| Formula | Symmetry | Case | Method | Remark | Result | lab value |
|---|---|---|---|---|---|---|
| CaTaNb2O8 | #65 | - | r2SCAN meta-GGA | - | η of the EFG at Ta 0.96 | - |
| Mg3SeS2 | #71 | selenium self-interstitial (Se_i) | r2SCAN with HSE06 band edges | - | E_ZPL (electron capture, initial charge +1) 2.53 eV; E_rel (e⁻ capture at q = +1) 0.47 eV; ⟨ħω⟩ (e⁻ capture, initial q = +1) 39 meV; luminescence band maximum for radiative capture of an electron by the defect with charge +1 2.06 eV; photoluminescence linewidth at 300 K for recombination of a conduction-band electron with the defect in charge state +1 0.40 eV | - |
| CrSb2 | #2 | - | r2SCAN meta-GGA | - | minimum Cr–Sb interatomic distance 2.75 Å | - |
| LaAuSn2 | #71 | - | r2SCAN meta-GGA | - | principal EFG component Vzz at the Au site 5.50 ×10²¹ V/m²; η of the EFG at Au 0.15; absolute value of the nuclear quadrupole coupling constant of gold 72.7 MHz; highest NQR transition frequency for Au 36.5 MHz | - |
| SrLaZn3 | #63 | - | r2SCAN meta-GGA | - | average volume per atom 25.8 A^3/atom | - |
| BaAuAl | #198 | - | r2SCAN meta-GGA | - | principal EFG component Vzz at the Au site 42.4 ×10²¹ V/m²; η of the EFG at Au 0.00 | - |
| MoO3 | #173 | - | r2SCAN meta-GGA | - | vibrational entropy at 50 K 4.0 J/(mol K) | - |
| FeTi4S8 | #12 | - | r2SCAN meta-GGA | - | pressure coefficient dω/dp of the highest optical phonon 4.5 cm-1/GPa; mode Grüneisen parameter γ(ω_max) 0.67 | - |
| Ba8AgAu2P | #10 | - | r2SCAN meta-GGA | - | η of the EFG at P 0.01 | - |
| TiRhIr2 | #123 | - | r2SCAN meta-GGA | - | principal EFG component Vzz at the Ir site -5.33 ×10²¹ V/m²; η of the EFG at Ir 0.63; absolute value of the nuclear quadrupole coupling constant of iridium 105 MHz; highest NQR transition frequency for Ir 56.0 MHz | - |
| Ba2NiPt4Sb3 | #115 | - | r2SCAN meta-GGA | - | η of the EFG at Ni 0.12 | - |
| Y3PtAl3 | C2/m | - | r2SCAN meta-GGA | - | principal EFG component Vzz at the Pt site 18.5 ×10²¹ V/m²; η of the EFG at Pt 0.26 | - |
| CuGaTeSe | #9 | - | GW (G0W0@r2SCAN) | - | calculated minimum direct band gap 1.37 eV; calculated energy gap including spin-orbit interaction 1.29 eV; calculated smallest same-k valence-to-conduction gap with SOC 1.29 eV | CuGaTeSe (I-42d): band gap = 1.5 eV (film, optical transmittance and reflectance) |
| LaCuSn | #194 | neutral vacant tin site (VSn), Sn-rich | r2SCAN meta-GGA | - | unrelaxed defect formation energy 3.43 eV | - |
| K2AgSb | Cmcm | interstitial H | DD-RSH-CAM | - | charge-state transition level (1+/1-) referenced to the VBM 1.28 eV; charge-state transition level (1+/1-) under the CBM 0.81 eV | - |
| Sr2Ca2Bi2S | #139 | holes | HSE06 + SOC | - | maximum power factor divided by relaxation time at 600 K 11 ×10¹⁰ W/(m K² s); maximum power factor divided by relaxation time at 900 K 19 ×10¹⁰ W/(m K² s) | - |
| MgMnBr6 | #162 | - | r2SCAN + SOC | - | magnetocrystalline anisotropy coefficient 0.13 MJ/m³; anisotropy energy E_ani 0.19 meV per magnetic atom | - |
| Ti2MnIr2CuGa2 | #115 | - | r2SCAN meta-GGA | - | absolute value of the nuclear quadrupole coupling constant of manganese 5.30 MHz | - |
| double perovskite Sr2ScSbO6 | #14 | tungsten dopant on an antimony site (WSb) | r2SCAN with HSE06 band edges | further charges may be stable | charge-state transition level (1+/0) referenced to the VBM 4.13 eV; charge-state transition level (1+/0) under the CBM 1.58 eV | - |
| TlGaSnSe3 | #63 | - | r2SCAN+rVV10 | - | η of the EFG at Tl 0.49 | - |
| La4AuGaN | #63 | - | r2SCAN meta-GGA | - | principal EFG component Vzz at the Au site 40.3 ×10²¹ V/m²; η of the EFG at Au 0.02; absolute value of the nuclear quadrupole coupling constant of gold 534 MHz; highest NQR transition frequency for Au 267 MHz | - |
| BaCaGe | Pnma | holes | r2SCAN + SOC | The undoped crystal's own electrons and holes change the coefficient by 10 μV/K or more up to 10¹⁹ per cm³ at 600 K and up to 10²⁰ at 900 K, and the second set's often at heavier doping and lower temperature too. Those values, of which some even have their sign reversed, hang on the gap, and on giving electrons and holes the same relaxation time. r2SCAN usually makes a gap too narrow. HSE06 gives these bands a gap of 0.68 eV | maximum power factor divided by relaxation time at 900 K 25 ×10¹⁰ W/(m K² s) | - |
| Ba8Pt3S | R-3m | - | r2SCAN+rVV10 | - | density of states at the Fermi level 0.62 per eV per atom; γ_bare 17.5 mJ/(mol K²) | - |
| TiRuRhSn | #216 | - | r2SCAN meta-GGA | - | spin-wave exchange stiffness D 1090 meV Å²; exchange stiffness parameter 7.0 pJ/m | - |
| PbUO2(SeO3)2 | #26 | vanadium dopant on a uranium site, under the most favorable growth conditions for the defect | r2SCAN with HSE06 band edges | further charges may be stable | defect formation energy at mid-gap 1.33 eV | - |
| PtP2S6 | #146 | - | r2SCAN+rVV10 | - | rms vibrational amplitude of platinum along a single axis at T = 298 K 0.083 Å; rms vibrational amplitude of phosphorus along a single axis at T = 298 K 0.090 Å; rms vibrational amplitude of sulfur along a single axis at T = 298 K 0.105 Å | - |
| HfTiO4 | P-1 | Al on Hf's site, in the growth that favours it most | r2SCAN with HSE06 band edges | - | formation energy E_f of the defect with charge +3 for a Fermi level at the top of the valence band 0.03 eV; formation energy E_f of the defect with charge +2 for a Fermi level at the top of the valence band 0.09 eV; formation energy E_f of the defect with charge +1 for a Fermi level at the top of the valence band 0.94 eV; formation energy E_f of the defect with charge 0 for a Fermi level at the top of the valence band 2.53 eV; formation energy E_f of the defect with charge -1 for a Fermi level at the top of the valence band 3.44 eV | - |
| SnNb2O6 | #15 | niobium antisite on the tin site (NbSn), under the most favorable growth conditions for the defect | r2SCAN with HSE06 band edges | further charges may be stable | defect formation energy at mid-gap 1.57 eV | - |
| amorphous Fe41Co28B19P12 | - | - | r2SCAN meta-GGA | a learned potential made the glass | mean coordination 11.79; mean bond length 2.435 Å | - |
| Sr2AuSi2 | #12 | - | r2SCAN meta-GGA | - | principal EFG component Vzz at the Au site 48.5 ×10²¹ V/m²; η of the EFG at Au 0.04; absolute value of the nuclear quadrupole coupling constant of gold 641 MHz; highest NQR transition frequency for Au 321 MHz | - |
| Ba12PdAu6 | R-3 | 197Au Mössbauer spectrum | r2SCAN meta-GGA | - | gold quadrupole splitting Δ -1.63 mm/s; principal EFG component Vzz at the Au site -14.7 ×10²¹ V/m²; η of the EFG at Au 0.55 | - |
| Ag2PbOsCl8 | P2/m | 189Os Mössbauer spectrum | r2SCAN+rVV10 | - | Os quadrupole interaction eQV_zz 11.39 mm/s; principal EFG component Vzz at the Os site 16.0 ×10²¹ V/m²; η of the EFG at Os 0.79 | - |